Simulation summary

GeIn2S in No. 122 by DFT-PBEsol => shear modulus (Hill average) 20.94 GPa, Young's modulus (Hill average) 55.13 GPa, elastic constant C11 64.93 GPa, elastic constant C12 43.01 GPa, elastic constant C13 40.74 GPa, elastic constant C33 71.62 GPa
K2PSbSn2 in No. 156 by MACE-MPA-0 (machine-learned potential) => elastic constant C44 12.14 GPa, Poisson's ratio (Hill average) 0.275, longitudinal speed of sound in a polycrystal 3.238 km/s, transverse speed of sound in a polycrystal 1.804 km/s, elastic Debye temperature 186.6 K
C4N4PbS4Sr in No. 5 by SevenNet-l3i5 (machine-learned potential) => volume 20 Å³/atom
CaMg3Si2 in No. 224 by DFT-HSE06 => formation energy -0.2 eV/atom
Y3PdAg2 in P-3m1 by HSE12s => calculated band gap 0.0 eV
Mg3Sc4Rh in P4/mmm by SOGGA11 => volume 23 Å³/atom
K2NaP in No. 216 by mBEEF => calculated band gap 1.8 eV
Ir2TiWY in No. 119 by DFT-r2SCAN => density of states within about 0.2 eV of the Fermi level 0.631 states/eV per atom, Drude plasma energy (mean over directions) 3.987 eV, Drude plasma energy (in the basal plane) 4.239 eV, Drude plasma energy (along c) 3.428 eV, resistivity times mean free path, ρλ (mean over directions) 13.59 10⁻¹⁶ Ω m², resistivity times mean free path, ρλ (in the basal plane) 12.27 10⁻¹⁶ Ω m²
GeSbSe3 in No. 160 by PET-OMAD-S (machine-learned potential) (remark: doubtful: it includes the strain energy of another functional's geometry) => formation energy -0.2 eV/atom
AuBiOSe in No. 67, on the lattice of YAuOSe by DFT-r2SCAN => mean distance to the nearest neighbour 2.417 Å, mean distance from the Bi site to its 4 nearest neighbours 2.334 Å
AgCaIn5 in No. 123 by r2SCAN+SOC => formation energy -0.3 eV/atom
O3RuSr in No. 140, +2% uniaxial strain along [001], other dimensions held by r2SCAN+SOC => magnetic moment 0.4 μB/atom [lab value: unstrained O3RuSr (orthorhombic perovskite, Pnma): saturation moment per atom = 0.32 μB (single crystal, magnetization)]